Task: estimate the r2SCAN result for orthorhombic RbMn2F6 (Imma).
Answer: magnetization M 1.00 μB/atom

Task: estimate the LDA result for tetragonal Pb2RuNbO6 (P4/mmm).
Answer: magnetization M 0.08 μB/atom

Task: estimate the PBEsol result for an atomically thin sheet of HfVSe2Te2 (on the lattice of HfTaSe2Te2).
Answer: magnetization M 0.23 μB/atom

Q: What does PBE give for L12 PtNi3 (Pm-3m) (on the lattice of MnNi3)?
A: The magnetization M is 0.57 μB/atom.
When unstrained PtNi3 (Cu3Au type (L1_2), ordered, Pm-3m) is measured, the saturation moment per atom is 0.38 μB (annealed, ordered; extrapolated to 0 K).

Task: estimate the PBE+U result for rhombohedral Cs4MnPd3F12 (R-3m).
Answer: magnetization M 0.15 μB/atom

Task: estimate the PBEsol result for Cr3GaP (Pm-3m).
Answer: magnetization M 1.22 μB/atom

Task: estimate the mBJ result for orthorhombic MnGeO4 (Cmmm) (remark: not the ground state).
Answer: magnetization M 0.50 μB/atom

Q: What does PBE give for tetragonal IrCoAl2 (P4/mmm)?
A: The magnetization M is 0.06 μB/atom.

Task: estimate the PBE+D3(BJ) result for Re4Se5Te3 (P3m1).
Answer: magnetization M 0.04 μB/atom

Task: estimate the PBE+D3(BJ) result for rhombohedral CoNiO4 (R-3m) (-4.5% uniaxial strain along [11-20]).
Answer: magnetization M 0.17 μB/atom

Q: What does PBE give for β-FeB (-2.25% biaxial strain in the (001) plane)?
A: The magnetization M is 0.57 μB/atom.
In the lab, unstrained FeB (Pnma) shows a saturation moment per atom of 0.56 μB (extrapolated to 0 K).

Q: What does PBE give for hexagonal Co3Au3Sn2 (P-6m2) (+3% biaxial strain in the (0001) plane)?
A: The magnetization M is 0.42 μB/atom.

Task: estimate the PBE result for tetragonal FePtPd6 (P4/mmm).
Answer: magnetization M 0.61 μB/atom

Task: estimate the PBE result for tetragonal Ba2Ti2Co2As4O (I4/mmm) (+2.4% biaxial strain in the (001) plane, other dimensions held).
Answer: magnetization M 0.13 μB/atom

Q: What does PBEsol give for monoclinic Li4VCO6 (C2)?
A: The magnetization M is 0.08 μB/atom.

Q: What does SCAN give for double perovskite Ba2FeMoO6 (Fm-3m)?
A: The magnetization M is 0.40 μB/atom.
Measurements on Ba2FeMoO6 (Fm-3m) find a saturation moment per atom of 0.36 μB (powder, SQUID magnetometry).

Q: What does PBEsol give for CoNi (R-3m)?
A: The magnetization M is 1.12 μB/atom.
Experiment gives Co0.5Ni0.5 (alloy, fcc, Fm-3m) a saturation moment per atom of 1.173 μB (298 K).

Task: estimate the PBE+U result for orthorhombic Fe2S2O9 (Fdd2).
Answer: magnetization M 0.00 μB/atom

Task: estimate the r2SCAN result for CsK2Mn2F7 (I4/mmm).
Answer: magnetization M 0.00 μB/atom

Q: What does r2SCAN give for Co (Fm-3m)?
A: The magnetization M is 1.83 μB/atom.
In the lab, Co (Fm-3m) shows a saturation moment per atom of 1.7 μB (fcc, bulk phase value).

Task: estimate the PBEsol result for cubic MgNi2O4 (Fd-3m) (spins alternating (001) planes).
Answer: magnetization M 0.00 μB/atom

Task: estimate the vdW-DF-C09 result for monoclinic MnNiP2S6 (C2) (+2.4% biaxial strain in the (001) plane, other dimensions held).
Answer: magnetization M 0.30 μB/atom

Task: estimate the WC result for cubic Ba2RuTaO6 (Fm-3m).
Answer: magnetization M 0.10 μB/atom

Q: What does PBE+U give for rhombohedral Ni3In2VO8 (R-3m)?
A: The magnetization M is 0.50 μB/atom.

Task: estimate the rSCAN result for MnPd2Sb (P4/mmm) (spins ferromagnetic).
Answer: magnetization M 1.11 μB/atom
In the lab, MnPd2Sb (L21) shows a saturation moment per atom of 1.1 μB (spontaneous magnetisation at 4.2 or 5 K).

Task: estimate the LDA+U result for orthorhombic Ni2OSBr2 (Pmm2).
Answer: magnetization M 0.33 μB/atom

Q: What does r2SCAN give for NaCu2NiF7 (C2/c)?
A: The magnetization M is 0.00 μB/atom.

Task: estimate the LDA result for LiMoP2O8 (P21/c) (-4.5% uniaxial strain along [100], other dimensions held).
Answer: magnetization M 0.08 μB/atom

Q: What does PBE give for FeGaAl2 (P42/mnm)?
A: The magnetization M is 0.00 μB/atom.

Task: estimate the PBE+U result for monoclinic K2Nb4Cr2O13 (C2/m).
Answer: magnetization M 0.00 μB/atom

Task: estimate the PBEsol result for monoclinic MnFe2Ni3 (C2/m).
Answer: magnetization M 1.50 μB/atom

Task: estimate the r2SCAN result for tetragonal LaMnGa2 (P4/mmm) (-2.4% biaxial strain in the (001) plane).
Answer: magnetization M 0.88 μB/atom